Computed values

With r2SCAN, we obtain for cesium cadmium iridium chloride (CsCdIrCl6) (space group P312) an E_f of -1.3 eV/atom.
Calculations on calcium tantalum oxide (Ca3TaO6) (space group C2/m) with r2SCAN yield an E_f of -3.0 eV/atom.
With HSE06, we obtain for intermetallic Fe2CoPtNi2 (space group P4mm) (remark: doubtful: it includes the strain energy of another functional's geometry) an E_f of -0.2 eV/atom.
Calculations on Ba2Cu2AsSbF2 (space group P4mm) with r2SCAN yield an E_f of -1.9 eV/atom.
Calculations on intermetallic LaCr12 (space group I4/mmm) with HSE06 (remark: doubtful: it includes the strain energy of another functional's geometry) yield an E_f of 1.3 eV/atom.
Calculations on intermetallic PdSn (space group P2_1/m) with PET-OMat-S (machine-learned potential) yield an E_f of -0.5 eV/atom.
Calculations on Hf5Se3S (space group Cm) with MACE-MPA-0 (machine-learned potential) yield an E_f of -1.0 eV/atom.
Calculations on 2H-tantalum disulphide with LDA yield an E_f of -1.4 eV/atom. Experimentally, it has a formation enthalpy of -354 kJ/mol, or -1.223 eV/atom (powder, Kubaschewski's thermochemical tables).
With HSE06, we obtain for rubidium cobalt oxide (RbCoO2) (space group P6_3/mmc) (remark: doubtful: it includes the strain energy of another functional's geometry) an E_f of -1.2 eV/atom.
With HSE06, we obtain for As4GeS8 (space group F-43m) an E_f of -0.1 eV/atom.
With r2SCAN, we obtain for intermetallic MnNi6Ga (space group P-6m2) an E_f of -0.2 eV/atom.
With LDA, we obtain for B5H9 (pentaboron nonahydride) (space group I4mm) (remark: doubtful: it includes the strain energy of another functional's geometry) an E_f of -0.1 eV/atom.
With r2SCAN, we obtain for La2MnFeO6 (space group R-3) an E_f of -2.9 eV/atom.
Calculations on intermetallic Mn2Fe3Pt5 (space group P4/mmm) with vdW-DF-cx (remark: not the ground state; doubtful: it includes the strain energy of another functional's geometry) yield an E_f of -0.2 eV/atom.
With BLYP, we obtain for magnesium nickel silicide (Mg2Ni2Si3) (space group C2/m) (remark: doubtful: it includes the strain energy of another functional's geometry) an E_f of -0.2 eV/atom.
With r2SCAN, we obtain for GdOH (space group R-3m) an E_f of -2.4 eV/atom.
With PBEsol, we obtain for MgZrO3 (magnesium zirconium trioxide) (space group R-3c) an E_f of -3.1 eV/atom.
With r2SCAN, we obtain for InSbTe4 (space group P-1) (remark: doubtful: it includes the strain energy of another functional's geometry) an E_f of -0.1 eV/atom.
Calculations on quaternary Heusler MnRhCoSn (space group F-43m) with SOGGA11 yield an E_f of -0.3 eV/atom.
Calculations on intermetallic MoCu (space group Pmma) with HSE06 (remark: doubtful: it includes the strain energy of another functional's geometry) yield an E_f of 0.4 eV/atom.
Calculations on In2Ga2As3Sb (space group Fmm2) with r2SCAN yield an E_f of -0.3 eV/atom.
Calculations on copper indium oxide (Cu6InO8) (space group Fm-3m) with PBEsol (remark: doubtful: two programs disagree under PBEsol) yield an E_f of -0.8 eV/atom.
With r2SCAN, we obtain for lanthanum gold gallium oxide (LaAu2GaO4) (space group C2/m) an E_f of -1.7 eV/atom.
With PET-OMAD-S (machine-learned potential), we obtain for Zr2N2Te (space group P6_3/mmc) an E_f of -1.6 eV/atom.